Calculated properties

At the SCAN level, B1 potassium fluoride shows a theoretical smallest direct gap of 6.889 eV. As measured, it has a band gap of 11.0 eV.
At the PBE level, A-lanthanum(III) oxide (+2% [0001] uniaxial strain, lateral dimensions fixed) (remark: without LO-TO splitting) shows a highest zone-center phonon frequency of 417 cm-1. Experimentally, unstrained La2O3 (P-3m1) has a highest zone-centre phonon of 408 cm⁻¹ (single crystal, Raman spectroscopy).
According to r2SCAN, Sr2HfZrO6 (Fm-3m) has a volume of 14.1 Å³/atom.
According to rev-vdW-DF2, NbTaS₂Te₂ (P6̄m2, no. 187) has a density of states within about 0.2 eV of the Fermi level of 1.069 states/eV per atom.
According to r2SCAN, Co₃Ir (R3̄m, no. 166) has a net magnetic moment of 1.60 μB/atom.
According to PET-OMat-S (machine-learned potential), Sn₂PbC₃ (P3m1, no. 156) has a shear modulus (Hill average) of 76.07 GPa, a Young's modulus (Hill average) of 184.2 GPa, an elastic constant C11 of 223.6 GPa, an elastic constant C12 of 54.15 GPa, an elastic constant C13 of 39.81 GPa and an elastic constant C33 of 239.5 GPa.
At the PBE level, AlGa₅P₃As₃ (Pmm2, no. 25) (+2% [001] uniaxial strain, lateral dimensions fixed) shows a hole mass (harmonic mean over directions) of 0.161 m_e.
According to MACE-MPA-0 (machine-learned potential), Sc2Ga2SiO8 (C2/m) has a lowest optical phonon at the zone centre (negative if imaginary) of -59.41 cm⁻¹.